Simulation summary

| crystal | symmetry | case | theory | remark | result | measured |
|---|---|---|---|---|---|---|
| Pb₂SSe | C2/m | - | MACE-MPA-0 (machine-learned potential) | - | formation energy from the elements -0.56 eV per atom | - |
| W₁₂Pt₂AgAl | P2/m | - | LAK | - | computed band gap 0.00 eV | - |
| C15 lanthanum dialuminide | - | pressure: 4.5 GPa | revPBE | - | near-Fermi-level density of states (DOS, window half-width ≈ 0.2 eV) 0.584 states/eV per atom | - |
| Nb₂S₃Se | P3̄m1 | - | PBE | doubtful: it includes the strain energy of another functional's geometry | formation energy from the elements -0.99 eV per atom | - |
| MgZn₃O₄ | Pm | +1.5% (010) biaxial strain | PET-OMAD-S (machine-learned potential) | - | total energy per atom referenced to zero strain 3.500 meV atom⁻¹; mean in-plane stress (negative in compression) 3.182 GPa | - |
| alpha′-CoFe | - | uniaxial [001] strain of +1.6% | LDA | - | atomic volume 10.6 Å3/atom | unstrained CoFe (Pm-3m): volume = 11.66 Å³/atom (diffraction) |
| Zn₄InAlO₇ | P6₃/mmc | - | PBE | - | electron band mass 0.22 m_e | - |
| Si₇C₆Ge | Cm | pressure: 4 GPa | PET-OMAD-S (machine-learned potential) | - | atomic volume 11.6 Å3/atom | - |